First-principles data

Formula	Symmetry	Functional	Volume [Å³ per atom]	observed
lithium manganese arsenide (LiMnAs)	P4/nmm	DFT (r2SCAN)	17.4	volume = 18.72 Å³/atom (diffraction)
SrCa2F6	P-3m1	r²SCAN+rVV10	14.1	-
calcium beryllium oxide (CaBe3O4)	P-62c	DFT (r2SCAN)	9.7	-
sodium molybdenum fluoride (Na3MoF6)	P21/c	r²SCAN+U	13.1	-
gadolinium scandium silicide (Gd2ScSi2)	P4/mbm	DFT (r2SCAN)	22.7	-
sodium platinum oxide (Na2PtO2)	Immm	hybrid DFT (HSE06)	13.6	volume = 13.71 Å³/atom (diffraction)
Ra3AsAt2I	Pmmm	DFT (r2SCAN)	51.9	-
B2 BaTe	-	DFT (PBE)	38.2	BaTe (Fm-3m): volume = 42.62 Å³/atom (diffraction)